When YPSe₃ [No. 2] is calculated with r2SCAN+rVV10, the volume is 25 Å³/atom.

We ran r2SCAN+rVV10 on Bi₃O₄ [No. 16] and found that its volume is 18 Å³/atom.

We ran r2SCAN on PdTe [P42/mmc] and found that its volume is 27 Å³/atom. In experiments on PdTe (P63/mmc), the volume is 21.17 Å³/atom (diffraction).

When ScAg3GaBi3 [P4/nmm] is calculated with r2SCAN+rVV10, the volume is 23 Å³/atom.

We ran r2SCAN+rVV10 on HfNiSe₄ [No. 10] and found that its volume is 22 Å³/atom.

We ran r2SCAN+rVV10 on CrRuTe3 [Imm2] and found that its volume is 23 Å³/atom.

We ran r2SCAN on Cd₂Cu₂O₅ [No. 166] and found that its volume is 12 Å³/atom.

We ran r2SCAN on CuGaO [C2/m] and found that its volume is 11 Å³/atom.

We ran HSE06 on VSi2O6 [C2/c] and found that its volume is 11 Å³/atom.

We ran r2SCAN0 on Li₃AlF₆ (lithium hexafluoroaluminate) [No. 14] and found that its volume is 9 Å³/atom.

When MgTi3Se6 [P21/m] is calculated with r2SCAN+rVV10, the volume is 21 Å³/atom.

When TiZn₂O₃ [No. 187] is calculated with r2SCAN+U, the volume is 13 Å³/atom.

When Al₃Mo₂Sr₃ [No. 6] is calculated with r2SCAN, the volume is 30 Å³/atom.

We ran r2SCAN on AlGa₃O₆ [No. 14] and found that its volume is 10 Å³/atom.

We ran r2SCAN+U on MnLaBaF₇ [No. 19] and found that its volume is 15 Å³/atom.

We ran r2SCAN on Pd₂Ca₂Te [No. 166] and found that its volume is 26 Å³/atom.

We ran r2SCAN+U on CaCoO2 [P63mc] and found that its volume is 13 Å³/atom.

When AlN₂O₆F [No. 15] is calculated with r2SCAN+rVV10, the volume is 11 Å³/atom.

We ran r2SCAN+rVV10 on Bi₄O₅S [No. 37] and found that its volume is 17 Å³/atom.

We ran r2SCAN on Cr₂La₂B₃ [No. 12] and found that its volume is 18 Å³/atom.

When W₂SrO₇ [No. 14] is calculated with r2SCAN, the volume is 15 Å³/atom.

We ran r2SCAN on Sc₃BeC₂F₃ [No. 186] and found that its volume is 12 Å³/atom.

When cubic cesium iodide is calculated with r2SCANh, the volume is 49 Å³/atom. As measured, it has a volume of 47.62 Å³/atom (diffraction).

When BiOSe₂ [No. 2] (spin-unpolarized) is calculated with r2SCAN+rVV10, the volume is 23 Å³/atom.